compound; space group; functional; remark; result; experiment
Ag₃VF₆ (silver vanadium fluoride); C2/m; r2SCAN+U; the magnetic order is undecided; "max. atomic moment 1.54 μB; volume magnetization μ0M 0.16 T; energetic preference for ferromagnetism over the lowest-lying alternative ordering 0.0 meV per magnetic atom"; -
Gd2W3O12; C2/c; r2SCAN+U; the magnetic order is undecided; "max. atomic moment 6.88 μB; volume magnetization μ0M 0.69 T; energetic preference for ferromagnetism over the lowest-lying alternative ordering 0.0 meV per magnetic atom"; -
RbCuFeF7; C2; r2SCAN+U; the magnetic order is undecided; "max. atomic moment 3.95 μB; volume magnetization μ0M 0.24 T; energetic preference for ferromagnetism over the lowest-lying alternative ordering 0.0 meV per magnetic atom"; -
HgSnF7; P1; optB86b-vdW; the magnetic order is undecided; "max. atomic moment 0.26 μB; volume magnetization μ0M 0.09 T; energetic preference for ferromagnetism over the lowest-lying alternative ordering 0.8 meV per magnetic atom"; -
Li₃Mn₇Cu₃P₇ (lithium manganese copper phosphide); Cm; DFT-r2SCAN; -; "max. atomic moment 3.82 μB; volume magnetization μ0M 0.00 T; abs(P(EF)) 0.0 %; energetic preference for ferromagnetism over the lowest-lying alternative ordering -402 meV per magnetic atom"; -
FeMo2O7; P-1; r2SCAN+U; -; "max. atomic moment 3.47 μB; volume magnetization μ0M 0.00 T; energetic preference for ferromagnetism over the lowest-lying alternative ordering -0.8 meV per magnetic atom"; -
CoMnO(AsO₄); C2/c; DFT-r2SCAN; -; "max. atomic moment 3.25 μB; volume magnetization μ0M 0.00 T; energetic preference for ferromagnetism over the lowest-lying alternative ordering -13 meV per magnetic atom"; -
Sr₂NiFe₂N₃ (strontium nickel iron nitride); C2/c; DFT-PBE; -; "max. atomic moment 1.47 μB; volume magnetization μ0M 0.00 T; abs(P(EF)) 0.0 %; energetic preference for ferromagnetism over the lowest-lying alternative ordering -138 meV per magnetic atom"; -
W₆Co₁₆Si₇ (tungsten cobalt silicide); Fm3̄m; DFT-r2SCAN; -; "max. atomic moment 0.93 μB; volume magnetization μ0M 0.00 T; abs(P(EF)) 0.0 %; energetic preference for ferromagnetism over the lowest-lying alternative ordering -13.6 meV per magnetic atom"; -
FeBrCl₂; Pnnm; r2SCAN+U+rVV10; -; "max. atomic moment 3.98 μB; volume magnetization μ0M 0.00 T; energetic preference for ferromagnetism over the lowest-lying alternative ordering -84 meV per magnetic atom"; -
SrMn₂Sb₂ (strontium manganese antimonide); P3̄m1; r2SCAN+rVV10; -; "max. atomic moment 4.24 μB; volume magnetization μ0M 0.00 T"; -
RhPt₇B (rhodium platinum boride); I4mm; DFT-r2SCAN; -; "max. atomic moment 0.57 μB; volume magnetization μ0M 0.16 T; abs(P(EF)) 24 %; energetic preference for ferromagnetism over the lowest-lying alternative ordering 16 meV per magnetic atom"; -
FeBr₂ (iron bromide); Pnnm; r2SCAN+U+rVV10; -; "max. atomic moment 3.62 μB; volume magnetization μ0M 0.00 T; energetic preference for ferromagnetism over the lowest-lying alternative ordering -35.5 meV per magnetic atom"; FeBr2 (P-3m1): ordered moment 4.2 μB (for Fe, 4.2 K), saturation moment per atom 1.416 μB (in a saturating field, 4.2 K, magnetization above the metamagnetic transition at 3.15 T)
RaVHO2; Cmcm; r2SCAN+U+rVV10; -; "max. atomic moment 1.33 μB; volume magnetization μ0M 0.00 T; energetic preference for ferromagnetism over the lowest-lying alternative ordering -86 meV per magnetic atom"; -
GdThTe₆ (gadolinium thorium telluride); Amm2; r2SCAN+rVV10; -; "max. atomic moment 7.07 μB; volume magnetization μ0M 0.00 T; abs(P(EF)) 0.0 %; energetic preference for ferromagnetism over the lowest-lying alternative ordering -6 meV per magnetic atom"; -
Tl₂Ni₃F₈ (thallium nickel fluoride); R3̄m; r2SCAN+rVV10; -; "max. atomic moment 1.71 μB; volume magnetization μ0M 0.34 T; energetic preference for ferromagnetism over the lowest-lying alternative ordering 0.0 meV per magnetic atom"; -
CaCoO₃ (calcium cobalt oxide); P2₁/c; r2SCAN+U; -; "max. atomic moment 2.40 μB; volume magnetization μ0M 0.65 T; energetic preference for ferromagnetism over the lowest-lying alternative ordering 2 meV per magnetic atom"; -
MnGeTeO₆; P4₂nm; DFT-r2SCAN; -; "max. atomic moment 3.95 μB; volume magnetization μ0M 0.00 T; abs(P(EF)) 0.0 %; energetic preference for ferromagnetism over the lowest-lying alternative ordering -18 meV per magnetic atom"; -
Rb₂NaGdCl₆ (rubidium sodium gadolinium chloride); I4/m; r2SCAN+rVV10; the magnetic order is undecided; "max. atomic moment 6.94 μB; volume magnetization μ0M 0.28 T; energetic preference for ferromagnetism over the lowest-lying alternative ordering 0.0 meV per magnetic atom"; -
CsKRuO₄ (cesium potassium ruthenium oxide); P3̄m1; DFT-r2SCAN; -; "max. atomic moment 0.78 μB; volume magnetization μ0M 0.00 T; energetic preference for ferromagnetism over the lowest-lying alternative ordering -1 meV per magnetic atom"; -
RbNaFe₂O₄ (rubidium sodium iron oxide); Ama2; DFT-PBE; -; "max. atomic moment 3.19 μB; volume magnetization μ0M 0.00 T; energetic preference for ferromagnetism over the lowest-lying alternative ordering -660 meV per magnetic atom"; -
Na3Ni4(BO3)4; R3; r2SCAN+U; -; "max. atomic moment 1.63 μB; volume magnetization μ0M 0.00 T; energetic preference for ferromagnetism over the lowest-lying alternative ordering -4 meV per magnetic atom"; -
FeNi3; I4/mmm; DFT-r2SCAN; -; "max. atomic moment 3.11 μB; volume magnetization μ0M 1.37 T; abs(P(EF)) 72 %; energetic preference for ferromagnetism over the lowest-lying alternative ordering 86 meV per magnetic atom"; "FeNi3 (Cu3Au type, Pm-3m): ordered moment 2.99 μB (for Fe, ordered state); FeNi3 (fcc): saturation magnetisation 1.265 T (300 K)"
Li₂RuO₃ (lithium ruthenium oxide); C2/m; DFT-r2SCAN; the magnetic order is undecided; "max. atomic moment 1.19 μB; volume magnetization μ0M 0.44 T; abs(P(EF)) 100 %; energetic preference for ferromagnetism over the lowest-lying alternative ordering 1 meV per magnetic atom"; -